Computed values

Q: What does PET-OMat-S+D3(BJ) (machine-learned potential) give for GaAlPSb (P2/m)?
A: The Voigt–Reuss–Hill shear modulus is 23.02 GPa, the E_VRH is 60.52 GPa, the Poisson's ratio (Voigt–Reuss–Hill average) is 0.315, the hardness (Vickers, empirical estimate) is 3.475 GPa, the speed of sound (longitudinal, polycrystalline) is 4.517 km s⁻¹ and the speed of sound (shear waves, polycrystal) is 2.349 km s⁻¹.

Task: estimate the mTASK result for In2AlGaSSe3 (Pm).
Answer: electron band mass 0.32 m_e

Q: What does rMS-RPBEl give for a neutral vacancy on the Ge sublattice (V_Ge) in Pt7Ge (Fm-3m) (32-atom supercell)?
A: The density of states within about 0.4 eV of the Fermi energy is 0.986 states/eV per atom.

Q: What does r2SCAN give for a slab cut parallel to the (100) plane of HfPd2Cu (film thickness ca. 8 Å, Miller indices {110} in the underlying tetragonal lattice, Ni substitution at the outermost Cu positions)?
A: The vacuum work function is 4.31 eV.

Task: estimate the PBEsol result for Pt-site Zn (Zn_Pt) in Cr3Si-type Ti3Pt (1 out of 8).
Answer: substitution energy E_sub 2.09 eV

Task: estimate the LDA result for Mg6BiSbN (F-43m).
Answer: formation enthalpy -0.50 eV per atom

Q: What does HSE06 give for a (11-20) slab of InAlAsSb (R3m) (film 8.6 angstroms in thickness)?
A: The EA is 3.79 eV.

Q: What does PET-OMat-S (machine-learned potential) give for Mg-site Ca (Ca_Mg) (site 1 of 2) in Mg3CrPt12 (P4/mmm) (1 out of 6)?
A: The substitution energy E_sub is 0.28 eV.

Task: estimate the PBEsol result for a neutral Se-on-Br antisite (Se_Br) in a sheet of PtSe2Br2 (20-atom supercell) (remark: doubtful).
Answer: EA 5.57 eV

Task: estimate the PBEsol result for the (100) surface of V8Ir (I4/mmm) (4.4 Å film).
Answer: vacuum work function 3.86 eV

Q: What does r2SCAN give for a neutral vacancy on the Ge sublattice (V_Ge) (next to 4 Si) in Ge3Si2C (I-4m2) (54-atom supercell)?
A: The density of states within about 0.4 eV of the Fermi energy is 0.100 states/eV per atom.

Task: estimate the PBEsol result for PdNiP (P4/nmm).
Answer: volume per atom 12.5 Å^3/atom

Task: estimate the HSE06 result for Ni-site Li (Li_Ni) in wolframite-type NiMoO4 (1 out of 4) (remark: not the ground state).
Answer: theoretical maximum gap around the Fermi energy 2.450 eV, theoretical HOMO-LUMO gap 0.000 eV, total spin moment m_s of the cell 5 Bohr magnetons and largest single-site spin moment (m_max) 1.585 Bohr magnetons
In the lab, undoped NiMoO4 (P2/c) shows a band gap of 1.7 eV (polycrystal, 295 K, optical reflectance edge).

Task: estimate the rev-vdW-DF2 result for W4C3 (I4/mmm).
Answer: density of states within about 0.4 eV of the Fermi energy 0.395 states/eV per atom

Task: estimate the HSE06 result for a (101) slab of CuAl5 (P4/mmm) (film 10.9 angstroms in thickness) (remark: doubtful: it includes the strain energy of another functional's geometry).
Answer: surface energy per unit area 1.14 J m⁻²

Task: estimate the HSE06 result for the (001) surface of Mo2As3 (P21/m) (8.6 Å film).
Answer: theoretical band gap 0.00 eV